Compound & Symmetry & System & Functional & Remark & Result & experiment \\
\hline
Pd2Ni4ZnCd5 & I4/mmm & at 1.5 GPa & r²SCAN & - & volumetric strain -1.087 % & - \\
Ag$_{2}$AuIn & P4/mmm, no. 123 & - & r²SCAN & without LO-TO splitting & highest optical phonon frequency at Γ 144 1/cm & - \\
Cu$_{2}$GeS$_{2}$Te & Imm2, no. 44 & - & r2SCAN-L & doubtful: the gap is so narrow that the bands may be inverted & conduction-band effective mass 0.27 mₑ & - \\
Sr$_{3}$Al$_{2}$As$_{4}$ & C2/m, no. 12 & - & GGA-PBEsol & - & average distance from the Al site to its 4 nearest neighbors 2.532 Å & - \\
Pb$_{3}$Bi$_{2}$Se$_{6}$ & R$\bar{3}$m, no. 166 & - & rev-vdW-DF2 & - & E$_{form}$ -0.51 eV atom⁻¹ & - \\
Cd2Zn2S3Se & Cmm2 & - & BEEF-vdW & - & bulk modulus 55 GPa & - \\
BaLaPt$_{4}$ & F$\bar{4}$3m, no. 216 & - & r2SCAN+SOC & - & average DOS within approximately ±0.2 eV of the Fermi level 0.671 states/eV per atom & - \\
Mg2PdNi & P4/mmm & - & LDA & - & average DOS within approximately ±0.2 eV of the Fermi level 0.316 states/eV per atom & - \\
ordered MoSb$_{0.5}$P$_{0.5}$ & Pmn2$_{1}$, no. 31 & - & WC & - & average DOS within approximately ±0.2 eV of the Fermi level 0.573 states/eV per atom & - \\
InGa3N4 & P-43m & +1% uniaxial strain along [110] & HSE & - & calculated minimum direct band gap 2.092 eV & In0.25Ga0.75N (alloy, wurtzite, P63mc): band gap = 2.71 eV (film, spectroscopic ellipsometry) \\
PtTeBr$_{2}$ & P2$_{1}$/m, no. 11 & - & HSE & - & calculated electronic band gap 1.68 eV & - \\
CSe$_{2}$ & Cmce, no. 64 & pressure: 3 GPa & rVV10 & without LO-TO splitting & highest optical phonon frequency at Γ 1229 1/cm & - \\
cubic GaN & - & +2.25% uniaxial deformation along [111] & TM & - & V/N 11.6 Å³ per atom & unstrained GaN (P63mc): volume = 11.52 Å³/atom (diffraction) \\
ordered Ba$_{0.75}$Ca$_{0.25}$Se & P4/mmm, no. 123 & -4.5% uniaxial deformation along [110] & r2SCAN+D3(BJ)-ATM & - & V/N 32.8 Å³ per atom & - \\
GaB2N2P & I-4m2 & -1% biaxial strain in the (110) plane & SevenNet-0 (machine-learned potential) & doubtful: it relaxed to a cell whose proportions differ from the given one's by over 8% & V/N 9.4 Å³ per atom & - \\
BaAu2SnTe2Se2 & C2 & - & optB88-vdW & - & conduction-band effective mass 0.41 mₑ & - \\
Na$_{2}$SnGeBr$_{6}$ & R3, no. 146 & - & MACE-MPA-0+D3(BJ) (machine-learned potential) & - & elastic stiffness c44 10.33 GPa; Poisson's ratio ν$_{H}$ in the Hill approximation 0.363; polycrystalline longitudinal elastic wave velocity v$_{l}$ 2.949 km/s; polycrystalline shear wave velocity 1.367 km/s; Debye temperature from elastic constants 146.6 K & - \\
ordered Si$_{0.5}$Sn$_{0.5}$ & P$\bar{6}$m2, no. 187 & +1.6% biaxial strain parallel to (0001), zero out-of-plane strain & HSE & - & calculated electronic band gap 0.46 eV & - \\
RuIrGe$_{2}$ & Pmc2$_{1}$, no. 26 & - & r2SCAN+rVV10 & - & V/N 14.7 Å³ per atom & - \\
K$_{2}$TlIn$_{3}$Br$_{6}$ & C2, no. 5 & - & r²SCAN & - & V/N 36.5 Å³ per atom & - \\
RbSr$_{3}$ZnPAs$_{2}$ & Pmm2, no. 25 & - & PET-OMAD-S (machine-learned potential) & - & V/N 33.8 Å³ per atom & - \\
Sc$_{2}$Cu$_{3}$Zn & P$\bar{3}$m1, no. 164 & - & HISS+SOC & - & average DOS within approximately ±0.2 eV of the Fermi level 0.507 states/eV per atom & - \\
LaBiGa$_{2}$O$_{6}$ & Imm2, no. 44 & - & GGA-PBEsol & - & conduction-band effective mass 0.49 mₑ & - \\
YCo$_{3}$B$_{2}$ & P6/mmm, no. 191 & - & r²SCAN & without LO-TO splitting & highest optical phonon frequency at Γ 601 1/cm & - \\